Computed values

According to r2SCAN, HfPtSi (Imm2) (remark: without LO-TO splitting) has a highest optical phonon frequency at Γ of 403 cm^-1. According to LDA, SnB2TiS6 (R-3) (remark: without LO-TO splitting) has a highest optical phonon frequency at Γ of 833 cm^-1. According to PBEsol, CaP3 (C2/m) (cell parameters taken from BaP3) (remark: without LO-TO splitting) has a highest optical phonon frequency at Γ of 412 cm^-1. At the PBEsol level, Co4NiTa (F-43m) (remark: without LO-TO splitting) shows a highest optical phonon frequency at Γ of 425 cm^-1. At the PBEsol level, NbAlBa2O6 (Fm-3m) (+3% [111] uniaxial strain) (remark: without LO-TO splitting) shows a highest optical phonon frequency at Γ of 740 cm^-1. According to r2SCAN, CaGeO3 perovskite (Pnma) (+0.5% uniaxial strain along [001]) (remark: without LO-TO splitting) has a highest optical phonon frequency at Γ of 792 cm^-1. According to PBEsol, NbTa2AsSb2 (Amm2) (remark: without LO-TO splitting) has a highest optical phonon frequency at Γ of 247 cm^-1. According to r2SCAN, Mg2Sr3BaAs4 (Cm) (+0.75% [001] uniaxial strain) (remark: without LO-TO splitting) has a highest optical phonon frequency at Γ of 276 cm^-1. According to r2SCAN, BiInO4 (P2/c) (remark: without LO-TO splitting) has a highest optical phonon frequency at Γ of 665 cm^-1. At the HSE06 level, Sn2InAg (P4/mmm) (remark: without LO-TO splitting) shows a highest optical phonon frequency at Γ of 104 cm^-1. According to r2SCAN, B7P2As3Sb2 (R3m) (+3.6% biaxial strain in the (11-20) plane, other dimensions held) (remark: without LO-TO splitting) has a highest optical phonon frequency at Γ of 702 cm^-1. According to PBEsol, GaInRbCsO4 (I-4) (under an applied pressure of 6 GPa) (remark: without LO-TO splitting) has a highest optical phonon frequency at Γ of 737 cm^-1. According to PET-MAD-S 1.6 (machine-learned potential), AlLiRb2F6 (P-3m1) (ε_biax = -2% in the (11-20) plane) (remark: without LO-TO splitting) has a highest optical phonon frequency at Γ of 746 cm^-1. At the r2SCAN level, B2PSb (R3m) (ε_biax = +3% in the (0001) plane) (remark: without LO-TO splitting) shows a highest optical phonon frequency at Γ of 747 cm^-1. According to HSE06+D3, MgTe (R-3m) (+1% uniaxial strain along [11-20]) (remark: without LO-TO splitting) has a highest optical phonon frequency at Γ of 259 cm^-1. At the r2SCAN level, Ba4N2ClI (R-3m) (remark: without LO-TO splitting) shows a highest optical phonon frequency at Γ of 400 cm^-1. At the PBEsol level, Bi5In2Ga3 (I-4m2) (ε_biax = +2.4% in the (100) plane) (remark: without LO-TO splitting) shows a highest optical phonon frequency at Γ of 174 cm^-1. According to PBEsol, GaIn3S4Te2 (Cm) (remark: without LO-TO splitting) has a highest optical phonon frequency at Γ of 371 cm^-1. Measurements on MoSe2 (2H, P63/mmc) find a highest zone-centre phonon of 353 cm⁻¹ (few layers, film, 2 layers, 300 K, confocal Raman). According to PET-OMAD-S+D3(BJ) (machine-learned potential), 3R-MoSe2 (R3m) (-0.75% [11-20] uniaxial strain) (remark: without LO-TO splitting) has a highest optical phonon frequency at Γ of 355 cm^-1. According to optB88-vdW, MgNbPt2 (P4/mmm) (remark: without LO-TO splitting) has a highest optical phonon frequency at Γ of 301 cm^-1. At the HSE06 level, AuRb4Br3 (Cmmm) (remark: without LO-TO splitting) shows a highest optical phonon frequency at Γ of 87 cm^-1. According to AM05, In3PSb2 (Imm2) (remark: without LO-TO splitting) has a highest optical phonon frequency at Γ of 297 cm^-1. At the HSE06 level, KS8 (I4/mmm) (remark: without LO-TO splitting) shows a highest optical phonon frequency at Γ of 725 cm^-1. At the LDA level, BTeF (R3m) (remark: without LO-TO splitting) shows a highest optical phonon frequency at Γ of 1179 cm^-1.